First-principles data

CdTl2GeTe4 [I-42m, No. 121] was studied in r2SCAN shifted to the HSE06 gap + SOC, where its computed absorption onset relative to the band gap equals 0.44 eV, its E_onset (direct absorption, α = 10/μm) equals 1.57 eV, its α_direct at λ = 589 nm equals 22 per μm and its maximum theoretical PV efficiency for a 0.5-micrometer-thick absorber (direct absorption only) equals 15.7 %.
Within DFT (r2SCAN), Mg2Mn3ScS8 [C2/m] is found to have a logarithmic volume derivative of the magnetic moment of 0.37 and a bulk modulus of 73.1 GPa.
Experimentally, VSi2 (P6222) has a bulk modulus of 167.2 GPa (single crystal, Hill average of measured single-crystal elastic constants). Within DFT (r2SCAN), C40 VSi2 [P6222] is found to have a logarithmic volume derivative of the magnetic moment of 6.20 and a bulk modulus of 187 GPa.
Within DFT (r2SCAN), MgSiO3 post-perovskite [Cmcm, No. 63] is found to have an electron effective mass m* of 0.40 mₑ.